{"compound": "lithium gold chloride Li4AuCl3", "space_group": "Pm-3m", "method": "PBEsol", "directionally averaged hole effective mass (harmonic mean) [m_e]": 0.793, "G_H [GPa]": 20.66, "E_Hill [GPa]": 51.33, "C11 [GPa]": 64.91, "C12 [GPa]": 17.32}
{"compound": "AsTaO4", "space_group": "I41/a", "method": "evGW@r²SCAN", "calculated E_g (direct) [eV]": 3.560}
{"compound": "K3ClBr2", "space_group": "P-3m1", "system": "at 0.5 gigapascals", "method": "PET-MAD-S 1.6 (machine-learned potential)", "volume per atom [Å³ per atom]": 33}
{"compound": "Sr-Ru-Zn compound SrRuZn", "space_group": "P-6m2", "method": "MS2", "volume per atom [Å³ per atom]": 23}
{"compound": "Ba2N2F", "space_group": "C2/c", "method": "HSE06", "remark": "without LO-TO splitting", "highest phonon wavenumber at q = 0 (without LO–TO splitting) [1/cm]": 1352}
{"compound": "VMo", "space_group": "Cmmm", "method": "WC", "volume per atom [Å³ per atom]": 14}
{"compound": "Sr-Ag-In compound SrAg4In", "space_group": "F-43m", "method": "PET-OMat-S (machine-learned potential)", "volume per atom [Å³ per atom]": 22}
{"compound": "Na2TeO3", "space_group": "P321", "method": "r²SCAN", "volume per atom [Å³ per atom]": 15, "experiment": "Na2TeO3 (P21/c): volume 14.67 Å³/atom (diffraction)"}
{"compound": "BaSrCa2O2Te2", "space_group": "P3m1", "system": "+3.6% biaxial strain in the (0001) plane", "method": "r²SCAN", "ε_zz (z normal to the (0001) plane) [%]": -3.773}
{"compound": "Zr-Pt-In compound ZrPtIn5", "space_group": "P4/mmm", "method": "r²SCAN", "phonon-limited basal-plane resistivity at 300 K [μΩ·cm]": 43.84, "c-axis electron-phonon resistivity at 300 K [μΩ·cm]": 88.81, "λ_e-ph": 1.069, "electron mean free path at 300 K [nm]": 3.173}
{"compound": "AlLaSeS", "space_group": "Pm", "system": "+0.8% (001) biaxial strain", "method": "r²SCAN", "volume per atom [Å³ per atom]": 24}
{"compound": "CrCoPd2", "space_group": "P4/mmm", "method": "MACE-MPA-0 (machine-learned potential)", "C44 [GPa]": 113.4, "Poisson's ratio ν_H in the Hill approximation": 0.269, "longitudinal sound velocity v_l (polycrystalline) [km/s]": 5.432, "transverse wave speed c_T in a polycrystalline solid [km/s]": 3.055, "Debye temperature Θ_D from the average sound velocity [K]": 419.7}
{"compound": "Ir-Pt compound IrPt7", "space_group": "Fm-3m", "method": "HSE06", "average DOS within approximately ±0.2 eV of the Fermi level [states/eV per atom]": 1.200}
{"compound": "ZnMg2SSeTe", "space_group": "C2", "method": "optB88-vdW", "remark": "doubtful", "directionally averaged hole effective mass (harmonic mean) [m_e]": 0.654}
{"compound": "Ta-W compound TaW3", "space_group": "Immm", "method": "PET-OMAD-S (machine-learned potential)", "remark": "without LO-TO splitting", "highest phonon wavenumber at q = 0 (without LO–TO splitting) [1/cm]": 210}
{"compound": "tantalum niobium vanadium nitride Ta4NbVN6", "space_group": "P-6", "method": "r²SCAN", "formation energy [eV atom⁻¹]": -1.3}
{"compound": "Rh6Sm2BC", "space_group": "Fm-3m", "method": "PBEsol", "remark": "without LO-TO splitting", "highest phonon wavenumber at q = 0 (without LO–TO splitting) [1/cm]": 619}
{"compound": "ZrAl3-type InPd3", "system": "+2% (100) biaxial strain", "method": "optB86b-vdW", "calculated electronic band gap [eV]": 0.0}
{"compound": "silver bismuth oxide AgBi3O6", "space_group": "P2/m", "method": "LDA", "formation energy [eV atom⁻¹]": -1.0}
{"compound": "Ba2FeTaO6", "space_group": "Fm-3m", "method": "PBEsol+U+SOC", "remark": "not the ground state", "total magnetic moment per atom [Bohr magnetons per atom]": 0.5}
{"compound": "AlBa3O4F", "space_group": "I4/mcm", "method": "HSE06", "cell parameter a [Å]": 7.220, "unit-cell edge length c [Å]": 11.52, "mass density [g/cm³]": 5.775, "mean NN distance [Å]": 2.198}
{"compound": "CoTiGe2Si2", "space_group": "R3m", "method": "PBEsol", "electrical resistivity at 300 K [μΩ·cm]": 25}
{"compound": "lithium niobate-type TiMgO3", "method": "HISS", "calculated electronic band gap [eV]": 6.0, "experiment": "TiMgO3 (geikielite, R-3): band gap 3.7 eV"}
{"compound": "RbSiH2", "space_group": "C2", "method": "MACE-MPA-0 (machine-learned potential)", "remark": "without LO-TO splitting", "highest phonon wavenumber at q = 0 (without LO–TO splitting) [1/cm]": 1849}
{"compound": "PtSb2", "space_group": "Fm-3m", "method": "HSE06", "remark": "without LO-TO splitting", "highest phonon wavenumber at q = 0 (without LO–TO splitting) [1/cm]": 132, "experiment": "PtSb2 (Pa-3): highest zone-centre phonon 202 cm⁻¹ (single crystal, 295 K, far-infrared reflectivity)"}
{"compound": "Ti3Se5S", "space_group": "P31m", "method": "HSE06+D3(BJ)", "average DOS within approximately ±0.4 eV of the Fermi level [states/eV per atom]": 0.164, "G_H [GPa]": 36.78, "E_Hill [GPa]": 87.36, "frequency of the highest optical mode at Γ in the computed cell [1/cm]": 366.2, "enthalpy of mixing ΔH_mix from the P-3m1 end members TiSe2 and TiS2 [meV/atom]": 1.687, "Poisson's ratio ν_H in the Hill approximation": 0.188}
{"compound": "Mg3CdS3Se", "space_group": "R3m", "method": "r²SCAN", "electron effective mass [m_e]": 0.25}
{"compound": "GeSi3", "space_group": "Fmm2", "method": "HSE06", "calculated E_g (direct) [eV]": 0.928}
{"compound": "Zr-Au-Al compound ZrAu2Al", "space_group": "P63/mmc", "method": "WC+SOC", "calculated electronic band gap [eV]": 0.0}
{"compound": "InGa3P2Bi2", "space_group": "Amm2", "method": "r²SCAN", "average DOS within approximately ±0.2 eV of the Fermi level [states/eV per atom]": 0.038}
{"compound": "Ir4Sb4TeSe3", "space_group": "R3", "method": "revPBE0", "calculated electronic band gap [eV]": 2.5}
{"compound": "lead zirconium niobium oxide Pb2ZrNbO6", "space_group": "R3m", "method": "PBEsol", "formation energy [eV atom⁻¹]": -2.3}